ScTaFeRu [F-43m] was studied in r2SCAN, where its nearest-neighbour Sc–Fe distance equals 2.70 angstrom, its nearest-neighbour Sc–Ru distance equals 2.70 angstrom and its nearest-neighbour Ta–Fe distance equals 2.70 angstrom.

Within r2SCAN+U+rVV10, NiBr3 [R-3] is found to have a magnetic moment on the nickel atom of 1.38 Bohr magnetons and a magnetic moment on the bromine atom of -0.09 Bohr magnetons.

Ga4Au5Ca2 [Fmmm] was studied in r2SCAN, where its ε1 at 633 nm equals -12 and its ε″(633 nm) equals 12.

Within r2SCAN, YAg3In2 [C2/m] is found to have an ωp of 3.87 eV, a Fermi-surface rms average of vF of 5.48 ×10⁵ m/s, a bulk resistivity × electron mean free path of 19.9 ×10⁻¹⁶ Ω m², a minimum plasma frequency of 2.98 eV, a largest intraband plasma frequency of 4.45 eV and a ρλ product along the best axis of 16.0 ×10⁻¹⁶ Ω m².

Within r2SCAN, InAu4Cu4 [I4/m] is found to have a mean atoms-in-molecules (AIM) charge on Cu of 0.22 e, a mean atoms-in-molecules (AIM) charge on Au of -0.42 e and a mean atoms-in-molecules (AIM) charge on In of 0.77 e.

alpha-V5As3 was studied in r2SCAN, where its rigidity modulus equals 91.0 GPa, its tensile modulus equals 216 GPa, its Poisson coefficient equals 0.19, its mass density equals 7.17 g/cm³, its bulk modulus under hydrostatic loading equals 116 GPa and its universal anisotropy factor AU equals 0.07.

PtRh3W [P-1] was studied in r2SCAN, where its Im ε_inter at ħω = 3 eV equals 24 and its Im ε_inter at ħω = 5 eV equals 7.6.

V4CaO6 [P21/m] was studied in r2SCAN+U shifted to the HSE06 gap, where its principal refractive index at 589 nm (axis inclined 17° to c) equals 0.34, its index of refraction for b-polarized light (589 nm) equals 0.46 and its real part of the refractive index at 589 nm with the electric field 33° off the a axis equals 2.29.

Within r2SCAN+rVV10 shifted to the HSE06 gap, NbAgCs2S4 [Fddd] is found to have a direct absorption edge (α = 1 μm⁻¹) of 3.29 eV, a calculated blueshift of the absorption onset from the bandgap of 0.11 eV, a direct absorption edge (α = 10 μm⁻¹) of 3.50 eV, a direct absorption coefficient at 589 nm of 0.00 per μm and an ideal solar cell efficiency for a 0.5 μm thick absorber with direct absorption only of 2.3 %.

Bi2TeS2 [R-3m] was studied in HSE06, where its calculated direct band gap equals 1.80 eV, its calculated Eg (with SOC) equals 0.50 eV and its calculated minimum direct band gap with spin-orbit coupling equals 0.50 eV.

ZnCs2PH [P21/m] was studied in r2SCAN+rVV10, where its energy offset between the first and second valence bands equals 0.00 eV.

FeF3 [C2/m] was studied in r2SCAN+U+rVV10, where its in-plane conduction-band effective mass equals 44 mₑ, its density-of-states mass of conduction electrons equals 23 mₑ, its effective DOS Nc (T = 300 K) equals 2.8e+21 cm⁻³, its spacing of the two lowest conduction bands in the spin channel of the CBM equals 0.01 eV, its hole mass equals 9.2 mₑ and its hole eff. mass (in-plane) equals 15 mₑ.

TaCrYO6 [P-31c] was studied in r2SCAN+U, where its mean atomic volume equals 12.2 Å³ per atom.

Within r2SCAN+rVV10, PaSc2Cs2Te6 [C2/m] is found to have a calculated VBM–CBM gap of 0.55 eV.

AlAg6MgBa2 [R-3m] was studied in r2SCAN, where its calculated VBM–CBM gap equals 0.00 eV.

PdC10N2H10Cl2 [P-1] was studied in r2SCAN+rVV10, where its mean atomic volume equals 10.9 Å³ per atom. When it is measured, the volume is 11.40 Å³/atom (150 K, diffraction).